First-principles data

We ran LDA on Ca3FeNb2O9 (space group P-3m1) (at 3 GPa) (remark: doubtful: the run may have ended in a false, metastable or unconverged electronic or spin state) and found that its average DOS within approximately ±0.4 eV of the Fermi level is 0.180 states/eV per atom, its spin polarization ratio near the Fermi energy is -61.25 % and its maximum local spin moment is 3.556 μB. When Au$_2$PbGa$_2$ (space group P6$_3$/mmc) is calculated with MACE-MPA-0 (machine-learned potential), the lowest zone-center optical phonon frequency (negative if imaginary) is 22.36 cm^-1. When Ru6CuRhAl16 (space group C2/m) (+3% biaxial strain in the (001) plane) is calculated with PET-OMAD-S (machine-learned potential), the E$_{strain}$ is 12.76 meV per atom and the average in-plane stress (tensile positive) is 4.949 GPa. When C$_4$H$_4$O$_2$ (space group P$\bar{1}$) (at 2 GPa) is calculated with r2SCAN+D3(BJ), the lowest zone-center optical phonon frequency (negative if imaginary) is 87.12 cm^-1. We ran TPSSh on RbAg$_2$TlSe$_2$ (space group P$\bar{3}$m1) and found that its volume is 28.0 Å³ per atom. When C$_{18}$H$_4$F$_4$N$_4$S$_4$ (space group P$\bar{1}$) (at 3 GPa) is calculated with r2SCAN+D3(BJ) (remark: doubtful), the CBM effective mass is 1.46 m₀. When Pd$_5$Cu (space group P4/mmm) is calculated with EAM (force field), the shear modulus (VRH average) is 48.36 GPa, the isotropic Young's modulus in the Voigt–Reuss–Hill (VRH) scheme is 133.1 GPa, the stiffness matrix element C11 is 260.7 GPa, the stiffness matrix element C12 is 121.1 GPa, the stiffness matrix element C13 is 162.4 GPa and the stiffness matrix element C33 is 207.7 GPa. We ran PBEsol+U on KNaMnCl$_6$ (space group C2) (++− spin pattern) and found that its magnetization M is 0.11 μB/atom. We ran r2SCAN on a two-dimensional structure of TiSSe and found that its lowest zone-center optical phonon frequency (negative if imaginary) is 60.77 cm^-1. When Mo$_3$Cu (space group Pm$\bar{3}$n) is calculated with EAM (force field), the longitudinal wave speed c$_L$ in a polycrystal is 5.881 km/s, the transverse sound velocity v$_t$ of the polycrystalline aggregate is 3.190 km/s and the Debye temperature from elastic constants is 425.1 K. We ran SG4 on AgCu$_2$AsSe$_4$ (space group I$\bar{4}$2m) and found that its average DOS within approximately ±0.2 eV of the Fermi level is 0.171 states/eV per atom. When Al$_5$SiS$_4$ (space group I4/m) is calculated with PBEsol, the volume is 16.8 Å³ per atom. We ran PBEsol on orthorhombic NaBF$_4$ (ε_[001] = +2.4%, uniaxial) and found that its unit cell dimension a is 6.829 Å, its lattice parameter b is 6.127 Å, its c lattice constant is 6.999 Å, its ρ is 2.490 g/cm³, its mean NN distance is 1.572 Å and its minimum first-shell coordination distance d$_{min}$ of Na is 2.378 Å. Measurements on NaBF4 (Cmcm) find a = 6.837, b = 6.262, c = 6.792 Å (diffraction, on the paper's own axes). Measurements on unstrained NaBF4 (orthorhombic, Cmcm) find a density of 2.47 g/cm³. When Na$_2$SnI$_4$ (space group Cmmm) is calculated with PBEsol, the Debye temperature from elastic constants is 123.2 K. We ran SevenNet-0 (machine-learned potential) on Y2Pt4ZnIn3 (space group P-4m2) and found that its stiffness matrix element C11 is 95.72 GPa, its stiffness matrix element C12 is 104.3 GPa, its stiffness matrix element C13 is 97.76 GPa, its stiffness matrix element C33 is 161.9 GPa and its stiffness matrix element C44 is 13.01 GPa. When HfPtNi$_4$ (space group F$\bar{4}$3m) is calculated with vdW-DF2, the average DOS within approximately ±0.2 eV of the Fermi level is 0.978 states/eV per atom.